1. Tl2SeBr6 in Fm-3m: SCAN (remark: doubtful: it includes the strain energy of another functional's geometry) heat of formation -0.67 eV atom⁻¹
2. hexagonal K6 Te4 Zn1 in P6₃mc, ε_biax = -2% in the (0001) plane: AM05 calculated smallest direct gap 1.952 eV
3. tetragonal rutile stannic oxide, -1.5% [100] uniaxial strain: SevenNet-l3i5 (machine-learned potential) (remark: without LO-TO splitting) top zone-centre optical mode 728 cm^-1; vs experimental value: unstrained SnO2 (rutile, P42/mnm): highest zone-centre phonon = 776 cm⁻¹ (single crystal, B2g, Raman)
4. trigonal As1 In3 P2 in P3m1, (0001) biaxial strain, ε∥ = +1.5%, ε⊥ = 0: HSE06@PBE calculated energy gap 0.88 eV
5. In3GaAl2N6 in Cm: PBEsol heat of formation -0.52 eV atom⁻¹
6. orthorhombic barium bromide in Pnma: PBEsol minimum optical phonon frequency ω_min at the Γ point (imaginary modes negative) 28.14 cm^-1, average high-frequency dielectric constant 3.856, n_avg (long-wavelength limit, mean over directions) 1.964; vs experimental value: refractive index = 1.75 (at 589 nm, 298 K)
7. Ca4HfN4 in P-1, +1% biaxial strain in the (100) plane: PBEsol directionally averaged hole effective mass (harmonic mean) 2.233 m0, strain energy 1.597 meV/atom, mean biaxial stress (tension positive) 1.642 GPa
8. cubic O6 Se2 Sn1 in Pa-3, -1.5% [001] uniaxial strain: PET-MAD-S 1.6 (machine-learned potential) average volume per atom 15.3 Å^3/atom
9. Pd2NiSi6 in I4/mmm, on the lattice of Co2NiSi6: PBEsol DOS within ~0.2 eV of EF 0.271 states/eV per atom
10. triclinic sodium manganese dioxide (NaMnO₂) in P-1: PBE average volume per atom 11.2 Å^3/atom; vs experimental value: NaMnO2 (C2/m): volume = 10.70 Å³/atom (diffraction)
11. cubic Cd1 Co1 Cr4 O8 in F-43m: PET-OMat-S (machine-learned potential) (remark: not the ground state; without LO-TO splitting) top zone-centre optical mode 687 cm^-1
12. cubic ordered ZnSe₀.₂₅S₀.₇₅ in P-43m, at 10 GPa: WC calculated energy gap 2.12 eV
13. In4GaP4As in Cm, +2% biaxial strain in the (001) plane: GLLB-SC calculated smallest direct gap 1.075 eV
14. rhombohedral Bi1 Cu1 Te2 in R-3m: SevenNet-0 (machine-learned potential) Voigt–Reuss–Hill shear modulus 13.07 GPa, modulus of elasticity (Hill average) 36.41 GPa, elastic stiffness constant C11 65.29 GPa, elastic stiffness constant C12 49.55 GPa, elastic stiffness constant C13 47.26 GPa, elastic stiffness constant C33 94.70 GPa
15. rhombohedral Se8 Sn3 Zr1 in R-3m: PET-OMat-S (machine-learned potential) heat of formation -0.55 eV atom⁻¹
16. trigonal Bi1 Sb1 Te3 in P3m1: HSE06@PBE calculated smallest direct gap 0.524 eV